DFT results

NbTa2O6 in P-3m1, -1.2% biaxial strain in the (0001) plane
functional: revPBE
calculated energy band gap: 0.00 eV

cobalt monophosphide (CoP) in P-6m2
functional: r2SCAN
volume: 11.7 Å³ per atom
observed: CoP (Pnma): volume = 11.66 Å³/atom (diffraction)

Pd in Fm-3m
functional: r2SCAN
C44: 65.77 GPa
Poisson's ratio (Hill): 0.393
longitudinal sound velocity vl (polycrystalline): 4.538 km/s
vt (polycrystal): 1.908 km/s
Debye temperature from elastic constants: 261.0 K
observed: C44 = 71 GPa (single crystal), Poisson's ratio = 0.375, longitudinal speed of sound = 4540 m/s (fcc, 293 K), transverse speed of sound = 1900 m/s, or 1.9 km/s (fcc), Debye temperature = 275 K (fcc, calorimetric, approximate)

RuPdGe2 in Pmn21, (100) biaxial strain, ε = +0.75%
functional: r2SCAN
strain energy per atom: 1.584 meV/atom
average in-plane stress (tensile positive): 2.329 GPa